[GGA-PBEsol] SrCdSn2O6 (R3): density = 6.397 g/cm³, mean distance to the nearest neighbour = 2.120 Å, lattice constant a = 5.556 Å, lattice constant c = 15.54 Å, mean distance from the Sr site to its 6 nearest neighbours = 2.501 Å
[GGA-PBEsol] B1 HfC: density = 12.92 g/cm³, mean distance to the nearest neighbour = 2.305 Å, lattice constant a = 4.609 Å, mean distance from the Hf site to its 6 nearest neighbours = 2.305 Å; vs experiment: density 12.76 g/cm³ (cubic, theoretical (fully dense)), a = 4.636 Å (X-ray diffraction)
[GGA-PBEsol] Ga5YN6 (No. 10): density = 7.018 g/cm³, mean distance to the nearest neighbour = 2.093 Å, lattice constant a = 5.305 Å, lattice constant b = 3.098 Å, lattice constant c = 7.508 Å, β of the conventional cell = 90.47 °
[rVV10] ZrVS2Te2 (No. 187): density = 5.541 g/cm³, mean distance to the nearest neighbour = 2.709 Å, lattice constant a = 3.401 Å, lattice constant c = 13.80 Å, mean distance from the V site to its 6 nearest neighbours = 2.439 Å
[GGA-PBEsol] ZrHfSe4 (No. 7): density = 7.206 g/cm³, mean distance to the nearest neighbour = 2.647 Å, lattice constant a = 6.262 Å, lattice constant b = 6.659 Å, lattice constant c = 6.537 Å, β of the conventional cell = 98.10 °
[GGA-PBE] TiTaN2 (R-3m): density = 10.45 g/cm³, mean distance to the nearest neighbour = 2.157 Å, lattice constant a = 3.061 Å, lattice constant c = 15.09 Å, mean distance from the Ta site to its 6 nearest neighbours = 2.193 Å
[GGA-PBE] cubic perovskite TiBaO3: density = 5.902 g/cm³, mean distance to the nearest neighbour = 2.184 Å, lattice constant a = 4.033 Å, shortest distance from Ti to another atom = 2.017 Å; vs experiment: density 6 g/cm³ (cubic perovskite, approximate), a = 4.006 Å (diffraction)
[GGA-PBE] Lu4O3Te3 (Cm): density = 7.907 g/cm³, mean distance to the nearest neighbour = 2.391 Å, lattice constant a = 16.05 Å, lattice constant b = 4.024 Å, lattice constant c = 7.926 Å, β of the conventional cell = 111.9 °